Experiment gives PbSnO3 (Fd-3m) a volume of 15.39 Å³/atom (diffraction). With rev-vdW-DF2, we obtain for PbSnO3 (R-3c) a V/N of 13.8 Å³/atom.
In experiments on unstrained BeTe (F-43m), the smallest direct gap is 4.2 eV. With LDA, we obtain for zincblende beryllium telluride (ε$_{biax}$ = -0.8% in the (111) plane) a computed direct band gap of 3.469 eV.